First-principles data

| crystal | space group | system | theory | result | experiment |
|---|---|---|---|---|---|
| face-centered cubic Ar | - | external pressure of 4.5 GPa | HSE06+D3 | calculated smallest direct gap 10.93 eV | Ar (Fm-3m) at ambient pressure: band gap = 14.16 eV (limit of the j=3/2 exciton series) |
| hexagonal SeTe2 | P63mc | Cmc21 symmetry before relaxation | B3LYP | calculated smallest direct gap 1.271 eV | - |
| SiSn | P-3m1 | +1% uniaxial strain along [11-20] | PBEsol | energy relative to the unstrained cell 0.833 meV/atom; uniaxial stress, positive in tension 0.992 GPa | - |
| InAl2BN4 | Cm | - | r2SCAN | hole mass (harmonic mean over directions) 0.803 m_e | - |